{"formula": "Sc5ZrIn4", "sg": "No. 123", "xc": "DFT (r2SCAN)", "unit cell dimension a [Å]": 3.346, "c lattice constant [Å]": 20.22, "density [g/cm^3]": 5.686, "average nearest-neighbor distance [Å]": 3.103, "shortest interatomic contact [Å]": 3.090}
{"formula": "PbCd2STe2", "sg": "No. 156", "xc": "hybrid DFT (HSE06)", "unit cell dimension a [Å]": 4.675, "c lattice constant [Å]": 11.30}
{"formula": "RuNi4Si10", "sg": "No. 12", "case": "platinum on the nickel site (site 2 of 2), 1 in every 12 substituted", "xc": "DFT (r2SCAN)", "unit cell dimension a [Å]": 6.649, "b lattice parameter [Å]": 3.844, "c lattice constant [Å]": 16.05, "doped-site bond distance d_avg, averaged over the 8 nearest neighbours [Å]": 2.474, "ΔV/V (per-atom volumes) [%]": 1.559}
{"formula": "Cu2ZnGeTe4", "sg": "I-4", "case": "Sc substituting for Zn, 1 in 4", "xc": "DFT (r2SCAN)", "unit cell dimension a [Å]": 6.066, "c lattice constant [Å]": 12.10, "doped-site bond distance d_avg, averaged over the 4 nearest neighbours [Å]": 2.788, "ΔV/V (per-atom volumes) [%]": 2.296}
{"formula": "Al2SnO5", "sg": "Cmcm", "case": "Ga substituting for Sn, 1 in 6", "xc": "DFT (r2SCAN)", "unit cell dimension a [Å]": 3.607, "b lattice parameter [Å]": 9.570, "c lattice constant [Å]": 10.04, "doped-site bond distance d_avg, averaged over the 6 nearest neighbours [Å]": 2.070, "ΔV/V (per-atom volumes) [%]": -1.042}
{"formula": "Ga7AlTe2Se6", "sg": "No. 156", "case": "cadmium on the gallium site (site 3 of 7), 1 in every 28 substituted", "xc": "r2SCAN+D3(BJ)", "unit cell dimension a [Å]": 3.856, "c lattice constant [Å]": 32.36, "doped-site bond distance d_avg, averaged over the 4 nearest neighbours [Å]": 2.594, "ΔV/V (per-atom volumes) [%]": 0.142}
{"formula": "rock-salt SnSe", "sg": "Fm-3m", "case": "I substituting for Se, 1 in 16", "xc": "DFT (r2SCAN)", "remark": "doubtful: the cells may differ in a second way, such as a distortion that only some of them made, so their differences needn't come from the stated change", "unit cell dimension a [Å]": 6.120, "doped-site bond distance d_avg, averaged over the 6 nearest neighbours [Å]": 3.260, "ΔV/V (per-atom volumes) [%]": 4.773}
{"formula": "Sc2Pd4ZnIn", "sg": "No. 166", "case": "silver on the indium site, 1 in every 4 substituted", "xc": "DFT (r2SCAN)", "unit cell dimension a [Å]": 4.535, "c lattice constant [Å]": 22.25, "doped-site bond distance d_avg, averaged over the 8 nearest neighbours [Å]": 2.838, "ΔV/V (per-atom volumes) [%]": -0.594}
{"formula": "Bi2Te3-type In2Te3", "case": "gallium on the indium site, 1 in every 14 substituted", "xc": "rVV10", "unit cell dimension a [Å]": 4.374, "c lattice constant [Å]": 28.93, "doped-site bond distance d_avg, averaged over the 6 nearest neighbours [Å]": 3.032, "ΔV/V (per-atom volumes) [%]": -0.764}
{"formula": "Nb6C3N", "sg": "No. 146", "case": "germanium on the carbon site (site 1 of 3), 1 in every 12 substituted", "xc": "DFT (r2SCAN)", "unit cell dimension a [Å]": 5.491, "c lattice constant [Å]": 15.22, "doped-site bond distance d_avg, averaged over the 6 nearest neighbours [Å]": 2.449, "ΔV/V (per-atom volumes) [%]": 2.962}
{"formula": "TiMo5Al2", "sg": "R-3m", "case": "Zn substituting for Al, 1 in 8", "xc": "DFT (r2SCAN)", "unit cell dimension a [Å]": 4.430, "c lattice constant [Å]": 21.69, "doped-site bond distance d_avg, averaged over the 14 nearest neighbours [Å]": 2.892, "ΔV/V (per-atom volumes) [%]": -0.167}
{"formula": "MoFe4", "sg": "No. 87", "xc": "DFT-PBEsol", "unit cell dimension a [Å]": 6.378, "c lattice constant [Å]": 2.901, "density [g/cm^3]": 8.986, "average nearest-neighbor distance [Å]": 2.463, "shortest interatomic contact [Å]": 2.448}
{"formula": "CuGeAsTe", "sg": "R3m", "xc": "DFT (r2SCAN)", "unit cell dimension a [Å]": 4.113, "c lattice constant [Å]": 20.11}
{"formula": "Na3InP2O8", "sg": "No. 12", "case": "selenium on the oxygen site (site 3 of 3), 1 in every 24 substituted", "xc": "hybrid DFT (HSE06)", "unit cell dimension a [Å]": 8.773, "b lattice parameter [Å]": 5.614, "c lattice constant [Å]": 7.138, "mean distance between the dopant and the closest atom [Å]": 2.179, "ΔV/V (per-atom volumes) [%]": 4.814}
{"formula": "Cd4Al6O12Te", "sg": "I-43m", "case": "Si substituting for Al, 1 in 12", "xc": "DFT (r2SCAN)", "unit cell dimension a [Å]": 8.992, "doped-site bond distance d_avg, averaged over the 4 nearest neighbours [Å]": 1.634, "ΔV/V (per-atom volumes) [%]": 0.499}
{"formula": "Sr3Ga3Ge2NbO14", "sg": "No. 150", "xc": "hybrid DFT (HSE06)", "unit cell dimension a [Å]": 8.409, "c lattice constant [Å]": 5.118}
{"formula": "La2OS2", "sg": "No. 72", "xc": "DFT (r2SCAN)", "unit cell dimension a [Å]": 6.512, "b lattice parameter [Å]": 11.69, "c lattice constant [Å]": 5.937}
{"formula": "HfO2", "sg": "No. 31", "measured": "HfO2 (tetragonal, P42/nmc): density 10.01 g/cm³ (high-temperature phase)", "xc": "hybrid DFT (HSE06)", "unit cell dimension a [Å]": 3.404, "b lattice parameter [Å]": 5.124, "density [g/cm^3]": 10.64, "shortest interatomic contact [Å]": 2.055}
{"formula": "orthorhombic Cr2B", "measured": "a = 4.261, b = 7.402, c = 14.704 Å (powder, X-ray diffraction, on the paper's own axes), density 6.53 g/cm³ (orthorhombic, calculated from lattice constants)", "xc": "DFT (r2SCAN)", "unit cell dimension a [Å]": 4.189, "b lattice parameter [Å]": 7.293, "c lattice constant [Å]": 14.51, "density [g/cm^3]": 6.882, "average nearest-neighbor distance [Å]": 2.154, "shortest interatomic contact [Å]": 2.103}
{"formula": "Sc2ZrNi4Si4", "sg": "Immm", "xc": "DFT (r2SCAN)", "unit cell dimension a [Å]": 3.824, "b lattice parameter [Å]": 6.410, "c lattice constant [Å]": 12.60}
{"formula": "Mg2RhSi", "sg": "No. 194", "xc": "DFT (r2SCAN)", "unit cell dimension a [Å]": 4.165, "c lattice constant [Å]": 8.879, "density [g/cm^3]": 4.472, "average nearest-neighbor distance [Å]": 2.608, "shortest interatomic contact [Å]": 2.405}
{"formula": "Ga2AsSb", "sg": "No. 1", "xc": "DFT (r2SCAN)", "unit cell dimension a [Å]": 4.179, "b lattice parameter [Å]": 7.218, "c lattice constant [Å]": 14.45}
{"formula": "NdIr2Ge2", "sg": "No. 129", "measured": "a = 4.222, c = 10.032 Å (CaBe2Ge2 type)", "xc": "DFT-PBEsol", "unit cell dimension a [Å]": 4.199, "c lattice constant [Å]": 10.07, "density [g/cm^3]": 12.61, "average nearest-neighbor distance [Å]": 2.592, "shortest interatomic contact [Å]": 2.412}
{"formula": "alpha-SnS", "case": "iridium on the tin site, 1 in every 16 substituted", "xc": "hybrid DFT (HSE06)", "unit cell dimension a [Å]": 11.65, "b lattice parameter [Å]": 4.005, "c lattice constant [Å]": 4.301, "doped-site bond distance d_avg, averaged over the 3 nearest neighbours [Å]": 2.384, "ΔV/V (per-atom volumes) [%]": -0.962}
{"formula": "SrIrZn2", "sg": "No. 160", "case": "yttrium on the strontium site, 1 in every 8 substituted", "xc": "DFT (r2SCAN)", "unit cell dimension a [Å]": 4.347, "c lattice constant [Å]": 15.94, "doped-site bond distance d_avg, averaged over the 11 nearest neighbours [Å]": 3.214, "ΔV/V (per-atom volumes) [%]": -1.550}
{"formula": "NiC4N2H8O4", "sg": "No. 12", "measured": "a = 7.571, b = 8.345, c = 5.397 Å (293 K, X-ray diffraction, on the paper's own axes)", "xc": "r2SCAN+rVV10", "unit cell dimension a [Å]": 7.515, "b lattice parameter [Å]": 8.232, "c lattice constant [Å]": 5.370}
{"formula": "In2Ga2S3Se", "sg": "R3m", "xc": "r2SCAN+D3(BJ)", "unit cell dimension a [Å]": 3.774, "c lattice constant [Å]": 48.15}
{"formula": "HfTiN", "sg": "P3m1", "case": "S substituting for N, 1 in 9", "xc": "DFT (r2SCAN)", "unit cell dimension a [Å]": 3.162, "c lattice constant [Å]": 4.992, "doped-site bond distance d_avg, averaged over the 6 nearest neighbours [Å]": 2.370, "ΔV/V (per-atom volumes) [%]": 2.974}
{"formula": "IrCuAl2", "sg": "No. 67", "case": "lead on the iridium site, 25% Pb substitution", "xc": "DFT (r2SCAN)", "unit cell dimension a [Å]": 5.460, "b lattice parameter [Å]": 7.731, "c lattice constant [Å]": 5.450, "doped-site bond distance d_avg, averaged over the 14 nearest neighbours [Å]": 2.935, "ΔV/V (per-atom volumes) [%]": 8.198}
{"formula": "Sr2PtPd3Si4", "sg": "No. 21", "case": "nickel on the palladium site (4-fold site), 1 in every 9 substituted", "xc": "DFT (r2SCAN)", "unit cell dimension a [Å]": 6.018, "b lattice parameter [Å]": 6.027, "c lattice constant [Å]": 10.11, "doped-site bond distance d_avg, averaged over the 4 nearest neighbours [Å]": 2.341, "ΔV/V (per-atom volumes) [%]": -0.914}
{"formula": "MnCo2Ge", "sg": "Fm-3m", "case": "Pt substituting for Ge, 1 in 8", "xc": "DFT (r2SCAN)", "unit cell dimension a [Å]": 5.715, "doped-site bond distance d_avg, averaged over the 8 nearest neighbours [Å]": 2.515, "ΔV/V (per-atom volumes) [%]": 1.560}
{"formula": "Sc3In2Al3N8", "sg": "No. 10", "xc": "DFT (r2SCAN)", "unit cell dimension a [Å]": 5.348, "b lattice parameter [Å]": 6.241, "c lattice constant [Å]": 5.369}